{"formula": "ScGa2Al3N6", "sg": "Cm", "xc": "LDA", "computed band gap [eV]": 3.26}
{"formula": "tin nitride (Sn3N4)", "sg": "P31c", "xc": "HSE06@PBE", "computed band gap [eV]": 1.44, "experiment": "Sn3N4 (γ, spinel, Fd-3m): band gap 1.6 eV (direct, approximate)"}
{"formula": "Y3BiO4Se2", "sg": "Amm2", "case": "+1% isotropic strain within the (010) plane", "xc": "PBE", "remark": "doubtful: the k-points may have missed a band edge, or a crossing of bands", "computed band gap [eV]": 1.70}
{"formula": "HfPtS4", "sg": "P2/m", "case": "-1.5% isotropic strain within the (100) plane", "xc": "HSE06@PBE", "computed band gap [eV]": 1.36}
{"formula": "Li4TeO5", "sg": "P-1", "case": "(010) biaxial strain, ε∥ = -4.5%, ε⊥ = 0", "xc": "r2SCAN+D3(BJ)", "computed band gap [eV]": 3.88}
{"formula": "ordered Zr0.5Ti0.5O2", "sg": "I-4m2", "xc": "GW (G0W0@PBE)", "computed band gap [eV]": 3.74, "experiment": "Zr0.5Ti0.5O2 (alloy, Pbcn): band gap 3.65 eV (diffuse reflectance at room temperature)"}
{"formula": "magnesium silicon nitride (MgSiN2)", "sg": "P3m1", "xc": "GW (G0W0@PBE)", "computed band gap [eV]": 2.77, "experiment": "MgSiN2 (Pna21): band gap 5.6 eV (X-ray emission and absorption)"}
{"formula": "yttrium tantalate (YTaO4)", "sg": "P-4m2", "xc": "GW (G0W0@PBE)", "computed band gap [eV]": 3.82, "experiment": "YTaO4 (phase not stated): optical gap 5.0 eV (luminescence excitation spectrum)"}
{"formula": "manganese selenide (MnSe)", "sg": "Cmc21", "xc": "PBE", "computed band gap [eV]": 1.57, "experiment": "MnSe (NaCl type, Fm-3m): band gap 2.5 eV"}
{"formula": "WMoSe2Te2", "sg": "P3m1", "xc": "GW (G0W0@PBE)", "computed band gap [eV]": 0.95}
{"formula": "wurtzite boron nitride", "case": "+1% isotropic strain within the (10-10) plane", "xc": "PBEsol", "computed band gap [eV]": 4.92, "experiment": "unstrained BN (phase not stated): band gap 6.0 eV"}
{"formula": "GaAl2As3", "sg": "P3m1", "xc": "GW (G0W0@PBE)", "computed band gap [eV]": 1.45}
{"formula": "La3AgSiS7", "sg": "P63", "xc": "r2SCAN", "computed band gap [eV]": 2.26}
{"formula": "WMoP2Br2", "sg": "P-6m2", "xc": "optB88-vdW", "computed band gap [eV]": 0.00}
{"formula": "AuAg12In3", "sg": "Pmmm", "case": "+0.8% uniaxial deformation along [010]", "xc": "LAK", "computed band gap [eV]": 0.00}
{"formula": "Sc2Se2Te", "case": "two-dimensional (2D) nanosheet", "xc": "r2SCAN", "computed band gap [eV]": 1.28}
{"formula": "cinnabar-type mercury telluride", "xc": "PBE0", "computed band gap [eV]": 1.71, "experiment": "HgTe (F-43m): band gap 0 eV (a semimetal, at an unstated temperature)"}
{"formula": "Co2Ti2SiGe", "sg": "P-6m2", "xc": "LDA", "computed band gap [eV]": 0.00}
{"formula": "ordered SnS0.5Se0.5", "sg": "Pmc21", "xc": "LDA", "computed band gap [eV]": 0.54}
{"formula": "lithium niobite (LiNbO2)", "sg": "P63/mmc", "case": "[0001] axis strained by -3.6%, remaining dimensions unchanged", "xc": "PBE", "computed band gap [eV]": 1.54}
{"formula": "CsPdCl3", "sg": "P63/mmc", "xc": "LDA", "computed band gap [eV]": 0.00}
{"formula": "Cu2ScAlO4", "sg": "P-3m1", "xc": "PBE+U", "computed band gap [eV]": 2.55}
{"formula": "beta-quartz silica", "case": "+4.5% uniaxial deformation along [1-100]", "xc": "PBE0@PBE", "computed band gap [eV]": 8.16, "experiment": "unstrained SiO2 (quartz, P3121): band gap 9.0 eV (approximate)"}
{"formula": "Sc2InN3", "sg": "P-3m1", "case": "+1% biaxial strain in the (0001) plane", "xc": "GW (G0W0@PBE)", "computed band gap [eV]": 2.12}
{"formula": "InGa3TeSe3", "sg": "P3m1", "xc": "PBE0", "computed band gap [eV]": 1.80}
{"formula": "α-lithium nitride", "case": "-1.5% isotropic strain within the (10-10) plane", "xc": "PBEsol", "computed band gap [eV]": 1.04, "experiment": "unstrained Li3N (P6/mmm): band gap 2.2 eV (300 K)"}
{"formula": "ordered Sn0.25Si0.75O2", "sg": "C2", "xc": "PBEsol", "computed band gap [eV]": 3.52}
{"formula": "SnGa4Se7", "sg": "Pc", "case": "+1% uniaxial strain along [001]", "xc": "PBEsol", "computed band gap [eV]": 1.65, "experiment": "unstrained SnGa4Se7 (Pc): band gap 2.55 eV"}
{"formula": "K2O6IBr", "sg": "Cm", "xc": "LAK", "computed band gap [eV]": 2.90}
{"formula": "BeIBr", "sg": "Ima2", "xc": "HSE06@PBE", "computed band gap [eV]": 5.44}
{"formula": "ZrW2S6", "sg": "P-3m1", "xc": "r2SCAN", "computed band gap [eV]": 0.00}
{"formula": "Sn5Ge3O8", "sg": "Imm2", "case": "+1.5% biaxial strain in the (001) plane", "xc": "rVV10", "computed band gap [eV]": 0.85}